Calculated properties

Rb3AsS3 [P213]
functional: r²SCANh
mean atomic volume: 33.5 Å^3/atom

RbNaPbO₃ [Cmcm, No. 63]
functional: r²SCAN+rVV10
mean atomic volume: 17.4 Å^3/atom

MoSi2-type OsAl₂
functional: DFT-r2SCAN
mean atomic volume: 13.8 Å^3/atom

Sc2Fe3Si [P63/mmc]
functional: DFT-r2SCAN
mean atomic volume: 14.5 Å^3/atom

SrAgP [P6₃/mmc, No. 194]
functional: r²SCAN+rVV10
mean atomic volume: 22.9 Å^3/atom
expt.: volume 23.09 Å³/atom (diffraction)

La₅V₂O₁₂ [C2/m, No. 12]
functional: DFT-HSE06
mean atomic volume: 14.7 Å^3/atom

RbScO₂ [P6₃/mmc, No. 194]
functional: DFT-r2SCAN
mean atomic volume: 14.6 Å^3/atom
expt.: volume 14.63 Å³/atom (diffraction)

CsSe₄ [Pbcm, No. 57]
functional: r²SCAN+rVV10
mean atomic volume: 32.9 Å^3/atom
expt.: volume 33.06 Å³/atom (diffraction)

senarmontite (Sb₂O₃)
functional: DFT-r2SCAN
mean atomic volume: 18.0 Å^3/atom
expt.: volume 17.17 Å³/atom (diffraction)

RbMnF₄·H₂O [C2/c, No. 15]
functional: r²SCAN+U
mean atomic volume: 12.7 Å^3/atom
expt.: volume 12.56 Å³/atom (diffraction)

KFe₂Al₃Si₂O₁₀(OH)₂ [P1, No. 1]
functional: DFT-r2SCAN
mean atomic volume: 11.3 Å^3/atom

Li2BeSiO4 [Pc]
functional: r²SCAN+rVV10
mean atomic volume: 8.7 Å^3/atom
expt.: volume 8.88 Å³/atom (diffraction)